Computed values

At the PET-OMat-S (machine-learned potential) level, rhombohedral STeY₂ (R3m) shows a shear modulus (Hill average) of 42.57 GPa, a Young's modulus (Hill average) of 106.8 GPa, an elastic constant C11 of 113.5 GPa, an elastic constant C12 of 39.25 GPa, an elastic constant C13 of 55.10 GPa and an elastic constant C33 of 133.9 GPa. According to r²SCAN, trigonal AlInMo₂O₈ (P3̄m1) (+1% biaxial strain in the (0001) plane) has a strain normal to the (0001) plane of -1.038 %. At the PBEsol level, orthorhombic InN₄ScY₂ (Cmmm) (+2.4% biaxial strain in the (001) plane) (remark: without LO-TO splitting) shows a top optical phonon of 590 cm-1. At the r²SCAN+SOC level, Cd4SbAsBr2 (I-4) (on the lattice of Cd4SbAsI2) shows a calculated band gap of 0.82 eV. At the r²SCAN level, ScInS2 (P63/mmc) shows a mean electron mass of 0.41 m_e. At the HISS level, tetragonal AuNi₂Zn₃ (P4/mmm) (on the lattice of Ni2AuCu3) (remark: without LO-TO splitting) shows a top optical phonon of 255 cm-1. According to HSE06, monoclinic Ge₆Si₃Sn (Cm) has a lowest optical phonon at the zone centre (negative if imaginary) of 71.66 cm⁻¹. At the PBEsol level, hexagonal AgNaS (P6₃/mmc) (remark: without LO-TO splitting) shows a top optical phonon of 222 cm-1. At the r²SCAN+rVV10 level, Ba2NiCuAs2 (P-6m2) shows a calculated band gap of 0.00 eV. At the PBEsol level, hexagonal AsNiY (P6₃/mmc) shows an energy of formation of -1.11 eV/atom. According to BEEF-vdW, hexagonal Al₆CoGa₂ (P6̄2m) has a volume of 16.0 Å³/atom. At the r²SCAN-L level, tetragonal Au₂ScZr (P4mm) shows a volume of 20.1 Å³/atom. According to SOGGA, tetragonal HfSbSc (P4/nmm) has a volume of 22.0 Å³/atom. At the PBEsol+U level, La2FeAlO6 (I4/m) (+1.5% biaxial strain in the (001) plane) (remark: not the ground state) shows a net moment of 0.50 μB/atom. According to HSEsol, hexagonal SZr₂ (P6₃/mmc) (-0.75% uniaxial strain along [0001]) has a calculated band gap of 0.00 eV. At the PET-OMAD-S (machine-learned potential) level, orthorhombic CaMgPb (Pnma) shows a volume of 27.2 Å³/atom. According to WC, hexagonal H₆HfK₂ (P6̄2m) has a volume of 12.2 Å³/atom. According to PBEsol, tetragonal NbRu₆Ta (P4/mmm) has a volume of 14.3 Å³/atom. According to PBEsol, trigonal CaF₆LaNa (P3) has an energy of formation of -3.78 eV/atom. According to r²SCAN+D3(BJ)-ATM, orthorhombic AgCuFr₂Se₄Ti (C222) (on the lattice of Fr2CuAgTiTe4) has a calculated band gap of 1.59 eV. According to LDA, SnPt4S3Se7 (P3m1) (remark: doubtful: it relaxed to a cell whose proportions differ from the given one's by over 8%) has a volume of 19.9 Å³/atom. At the r²SCAN+D4 level, Ba2Ag (I4/mmm) shows a density of states within about 0.2 eV of the Fermi level of 0.914 states/eV per atom and a mean Fermi velocity of 3.990 10⁵ m/s. At the r²SCAN level, monoclinic O₄SbV (C2) shows a highest zone-centre vibration of the computed cell of 893.5 cm⁻¹. At the PBEsol level, monoclinic Ge₃SiW₂ (C2) shows a density of states within about 0.2 eV of the Fermi level of 0.424 states/eV per atom, a shear modulus (Hill average) of 93.69 GPa, a Young's modulus (Hill average) of 242.9 GPa, a Drude plasma energy (mean over directions) of 3.758 eV, a resistivity times mean free path, ρλ (mean over directions) of 16.70 10⁻¹⁶ Ω m² and a Poisson's ratio (Hill average) of 0.296. According to r²SCAN, hexagonal In₄Sc₃Si₂ (P6̄2m) has a density of states within about 0.2 eV of the Fermi level of 0.498 states/eV per atom. At the r²SCAN level, orthorhombic K₂Na₂Te₄Ti (C222) (-1% biaxial strain in the (100) plane) shows a calculated band gap of 1.47 eV. At the r²SCAN level, double perovskite AlO₆Sr₂Ta (Fm3̄m) shows a lowest optical phonon at the zone centre (negative if imaginary) of 47.20 cm⁻¹, a mean electronic relative permittivity of 4.016, a long-wavelength refractive index (mean over directions) of 2.004 and a birefringence (extraordinary less ordinary index) of 0.000. According to PBEsol, TeO3 (R-3c) (remark: doubtful: two programs disagree under PBEsol) has a calculated band gap of 1.19 eV. In the lab, TeO3 (R-3c) shows a band gap of 3.25 eV (VF3-type rhombohedral (phase I, beta-TeO3), powder). According to r²SCAN, cubic GaRh₂Zn (Fm3̄m) has a lowest optical phonon at the zone centre (negative if imaginary) of 190.7 cm⁻¹. According to r²SCAN, cubic GaMg₃N (Pm3̄m) has a Poisson's ratio (Hill average) of 0.210, a longitudinal speed of sound in a polycrystal of 6.902 km/s, a transverse speed of sound in a polycrystal of 4.180 km/s and an elastic Debye temperature of 553.0 K. At the r²SCAN level, orthorhombic As₂GaIn₄P₃ (Imm2) (remark: without LO-TO splitting) shows a top optical phonon of 334 cm-1. According to r²SCAN, orthorhombic Cu₆S₄Se₄SnW (Imm2) (+1.6% biaxial strain in the (010) plane) has a volume of 21.5 Å³/atom.